DFT results

Crystal; Space group; Case; Theory; Remark; Atomic volume [A^3/atom]; expt.
orthorhombic IrGe₂; Pnnm; -; PET-OMat-S (machine-learned potential); -; 17.6; -
trigonal Al₂Pd₂MgBa; P-3m1; -; HSE06; -; 22.3; -
monoclinic Hg₃CdO₄; Pm; ε_biax = -1% in the (010) plane; r²SCAN+D3(BJ); -; 15.2; -
monoclinic YLiCl₄; C2/m; +2% strain applied along the [010] axis; rVV10; -; 25.0; -
Ga2AlBP4; P3m1; -; vdW-DF3-opt1; -; 18.1; -
orthorhombic FeAlO₃; Amm2; -; r2SCAN; "not the ground state; doubtful"; 10.8; FeAlO3 (Pna21): volume 9.82 Å³/atom (30 K, diffraction)
monoclinic B₂Al₂NAsP₂; C2; -; MS1; -; 13.7; -
tetragonal tin dioxide; I-42d; -; r2SCAN; -; 22.4; SnO2 (P42/mnm): volume 11.91 Å³/atom (diffraction)
tetragonal HgW₈; I4/mmm; +3.6% strain applied along the [001] axis; LDA; -; 16.0; -
tetragonal Sn₄AuCo; P4/mmm; -; PET-OMat-S (machine-learned potential); -; 22.9; -
rhombohedral LiFeBa₂; R3m; -; PET-OMat-S (machine-learned potential); not the ground state; 39.0; -
orthorhombic Ga₆InAs₅Sb₂; Imm2; external pressure of 1.5 GPa; r2SCAN; -; 24.6; -
orthorhombic AlGa₂InAs₄; Amm2; -2% strain applied along the [100] axis; r²SCAN-L; -; 24.1; -
hexagonal SnPdZr; P6₃mc; -; AM05; -; 19.6; SnPdZr (F-43m): volume 21.05 Å³/atom (diffraction)
trigonal Ga₂Ca₂Se₅; P-3m1; -; HSE06+D3; -; 26.2; -
tetragonal iridium oxide; P4₂/mnm; -; HSE06; -; 10.4; volume 10.68 Å³/atom (diffraction)